First-principles data

HSE06 hybrid DFT predicts that Zr2Ta3Ir (10-10) in P63/mmc (film thickness 9.5 Å) has an E_vac − EF of 3.9 eV.
r2SCAN meta-GGA predicts that the (110) surface of Ag4Cu in Pmmm (4.5 Å film) has an average nearest-neighbor distance of 2.731 Å, a film thickness (nucleus to nucleus) of 2.449 Å and a separation of the closest pair of atoms of 2.501 Å.
HISS predicts that Ag2CdGeSe3Te (010) in Cm (film thickness 4.2 Å) has a conduction band minimum below the vacuum level of 3.7 eV.
HSE06 hybrid DFT gives the (11-20) surface of Co3PtNi2 in P3m1 (5.1 Å film) a highest spin magnetic moment among all atomic sites of 2.349 μ_B.
HSE06 hybrid DFT gives a 2D slab of RhMn3Te8 in R-3m (1 monolayer) (remark: doubtful) a spin polarization P close to the Fermi level of 50.77 %.
HSE06 hybrid DFT predicts that a neutral Na-on-Ir antisite defect in NaBaIrH6 in F-43m (72 atoms/cell) has a calculated widest band gap in the vicinity of the Fermi level of 3.066 eV, a calculated gap between the highest occupied and lowest unoccupied levels of 0.625 eV, a total spin magnetic moment of the cell of 2 μ_B and a highest spin magnetic moment among all atomic sites of 0.242 μ_B.
r2SCAN+rVV10 gives SrCaAl4Po8 in P422 an electron effective mass of 0.23 m_e.
DFT (PBEsol) gives Nb8CuRh7 in Fmmm (closely spaced impurity pair) a D(E) averaged from about 0.4 eV below to about 0.4 eV above EF of 0.841 states/eV per atom and an energy of the pair relative to the two isolated defects of 0.043 eV.
r2SCAN+D3(BJ) gives a 2D slab of AlBiSe in P21/m (2-layer) a calculated minimum vertical band gap of 1.356 eV.
HSE06 hybrid DFT gives BaSrTiSnO6 in F-43m (remark: doubtful: it includes the strain energy of another functional's geometry) an enthalpy of mixing ΔH_mix from the Fm-3m end members Ba2TiSnO6 and Sr2TiSnO6 of 4.838 meV atom⁻¹.
r2SCAN+SOC predicts that a neutral Si vacancy in Y2Pd5Si2 in P4/mmm (36-atom cell) has a D(E) averaged from about 0.4 eV below to about 0.4 eV above EF of 0.354 states/eV per atom.
DFT (PBEsol) gives PtNi2Sn4 in R-3m (remark: without LO-TO splitting) a highest optical phonon frequency at Γ of 209 cm^-1.
DFT (PBEsol) predicts that Rb2AgVSe4 (100) in Fddd (film thickness 4.4 Å) has a net spin moment of 0.2 μB/atom.
HSEsol predicts that L12 AuCu3 in Pm-3m has a D(E) averaged from about 0.4 eV below to about 0.4 eV above EF of 0.230 states/eV per atom.
DFT-LDA predicts that Hf2NbC3 (001) in I4/mmm (film thickness 6.8 Å) has a D(E) averaged from about 0.2 eV below to about 0.2 eV above EF of 0.290 states/eV per atom.
Experiment gives Ni2SiO4 (Pnma) an ordered moment of 2.08 μB (for Ni, the larger of two sites' moments, at 2 K, by neutron diffraction, on a powder). vdW-DF-cx predicts that nickel(II) orthosilicate spinel has a highest spin magnetic moment among all atomic sites of 1.562 μ_B.